Simulation summary

We ran r2SCAN meta-GGA on monoclinic RuAu5 [C2/m, No. 12] and found that its volume per atom is 17 Å³/atom.

We ran DFT (PBEsol) on orthorhombic Na2PbI4 [Imma, No. 74] (Imma ordering, 46% unlike pairs) and found that its volume per atom is 38 Å³/atom.

We ran DFT (PBEsol) on orthorhombic KUCuS3 [Cmcm, No. 63] and found that its volume per atom is 23 Å³/atom. When it is measured, the volume is 23.66 Å³/atom (293 K, diffraction).

We ran r2SCAN+rVV10 on Ge6NbTe8 [R-3] and found that its volume per atom is 31 Å³/atom.

We ran r2SCAN+D3(BJ)-ATM on C16H11BrO [P21/c] (at 2 GPa) and found that its volume per atom is 9 Å³/atom. As measured, C16H11BrO (P21/c) at ambient pressure has a volume of 10.64 Å³/atom (153 K, diffraction).

We ran PET-OMAD-S (machine-learned potential) on monoclinic Mg2PbZnTe4 [Cm, No. 8] and found that its volume per atom is 32 Å³/atom.

When Sr2Au3Ag4 [Fmmm] is calculated with MACE-MPA-0 (machine-learned potential), the volume per atom is 22 Å³/atom.

We ran PET-MAD-S 1.6 (machine-learned potential) on monoclinic In2Al2BP5 [Cm, No. 8] (-1.2% biaxial strain parallel to (010)) and found that its volume per atom is 20 Å³/atom.